First-principles data

With GGA-PBEsol, we obtain for fluorite calcium fluoride (at 2.5 GPa) (remark: without LO-TO splitting) a highest zone-center phonon frequency of 334 cm⁻¹. In experiments on CaF2 (fluorite, Fm-3m) at ambient pressure, the highest zone-centre phonon is 320 cm⁻¹ (Raman spectroscopy).

Calculations on intermetallic WPt3 [I4/mmm] with EAM (force field) (remark: without LO-TO splitting) yield a highest zone-center phonon frequency of 154 cm⁻¹.

Calculations on CsCl-type NiBe with GGA-PBEsol (remark: without LO-TO splitting) yield a highest zone-center phonon frequency of 501 cm⁻¹.

Calculations on GeSi7 [Cm] (at 1 GPa) with GFN1-xTB (tight binding) (remark: without LO-TO splitting) yield a highest zone-center phonon frequency of 452 cm⁻¹.

Calculations on silicon carbide (SiC) [P-6m2] with DFT-LDA (remark: without LO-TO splitting) yield a highest zone-center phonon frequency of 1025 cm⁻¹. Experiment gives SiC (3C (zinc blende), F-43m) a highest zone-centre phonon of 797.5 cm⁻¹ (292 K, FTIR reflectance).

Calculations on SnGe2Se3 [I4/mmm] with GGA-PBEsol (remark: without LO-TO splitting) yield a highest zone-center phonon frequency of 142 cm⁻¹.

Calculations on ordered InSb0.25As0.75 [P-43m] with GGA-PBE (remark: doubtful; without LO-TO splitting) yield a highest zone-center phonon frequency of 190 cm⁻¹.

With GGA-PBE, we obtain for RbK2Mn2F7 (rubidium potassium manganese fluoride) [I4/mmm] (+1.5% equibiaxial strain in (001)) (remark: not the ground state; without LO-TO splitting) a highest zone-center phonon frequency of 396 cm⁻¹.

Calculations on MgNbOs2C4 (magnesium niobium osmium carbide) [P4mm] with PET-OMat-S (machine-learned potential) (remark: without LO-TO splitting) yield a highest zone-center phonon frequency of 1186 cm⁻¹.

With PET-MAD-S 1.6 (machine-learned potential), we obtain for InSbO2S2 [Cmmm] (remark: without LO-TO splitting) a highest zone-center phonon frequency of 628 cm⁻¹.

Calculations on ordered Cd0.5Hg0.5Te [P3m1] (+1.5% equibiaxial strain in (0001)) with PET-MAD-S 1.6+D3(BJ) (machine-learned potential) (remark: without LO-TO splitting) yield a highest zone-center phonon frequency of 144 cm⁻¹.

Calculations on ordered Sn0.5Ge0.5O2 [Cmmm] (+1% equibiaxial strain in (001)) with GGA-PBEsol (remark: without LO-TO splitting) yield a highest zone-center phonon frequency of 755 cm⁻¹.

Calculations on ThCo2Ge2 (thorium cobalt germanide) [P4/nmm] with SevenNet-0 (machine-learned potential) (remark: without LO-TO splitting) yield a highest zone-center phonon frequency of 226 cm⁻¹.

With PET-OMat-S (machine-learned potential), we obtain for NaAlSi [P4/nmm] (remark: without LO-TO splitting) a highest zone-center phonon frequency of 375 cm⁻¹.

With CHGNet 0.3.0 (machine-learned potential), we obtain for L12 Ir3Ta [Pm-3m] (+1.5% equibiaxial strain in (001)) (remark: without LO-TO splitting) a highest zone-center phonon frequency of 100 cm⁻¹.

Calculations on ordered AlP0.25As0.5Sb0.25 [R3m] (+1% strain applied along the [0001] axis) with MACE-MPA-0 (machine-learned potential) (remark: without LO-TO splitting) yield a highest zone-center phonon frequency of 402 cm⁻¹.

Calculations on Mg4As2Se [P4/mmm] with PET-OMat-S (machine-learned potential) (remark: without LO-TO splitting) yield a highest zone-center phonon frequency of 282 cm⁻¹.

With PET-MAD-S 1.6 (machine-learned potential), we obtain for ZnO [P6422] (remark: without LO-TO splitting) a highest zone-center phonon frequency of 572 cm⁻¹. When ZnO (P63mc) is measured, the highest zone-centre phonon is 552 cm⁻¹ (the silent B1 mode, at 10 K, by inelastic neutron scattering, on a single crystal).

With PET-OMat-S (machine-learned potential), we obtain for intermetallic Mn2Fe2PtNi5 [P4mm] (remark: without LO-TO splitting) a highest zone-center phonon frequency of 264 cm⁻¹.

Calculations on SbGa2Al3N6 [Cm] with MACE-MPA-0 (machine-learned potential) (remark: without LO-TO splitting) yield a highest zone-center phonon frequency of 747 cm⁻¹.

With DFT-LDA, we obtain for a 2D slab of indium monoselenide (InSe) (remark: without LO-TO splitting) a highest zone-center phonon frequency of 234 cm⁻¹.

With GGA-PBE, we obtain for ordered Sn1.5Ge1.5As4 [R3] ([0001] axis strained by -3%, remaining dimensions unchanged) (remark: without LO-TO splitting) a highest zone-center phonon frequency of 248 cm⁻¹.

Calculations on β-GaSe [P63/mmc] (-2.25% biaxial strain in the (0001) plane) with r2SCAN+D3(BJ) (remark: without LO-TO splitting) yield a highest zone-center phonon frequency of 328 cm⁻¹. As measured, unstrained GaSe (hexagonal layered (beta), P63/mmc) has a highest zone-centre phonon of 306.4 cm⁻¹ (single crystal, Raman scattering).

With MACE-MPA-0 (machine-learned potential), we obtain for magnesium silicon arsenide (MgSiAs2) [R-3m] (+3% equibiaxial strain in (0001)) (remark: without LO-TO splitting) a highest zone-center phonon frequency of 277 cm⁻¹.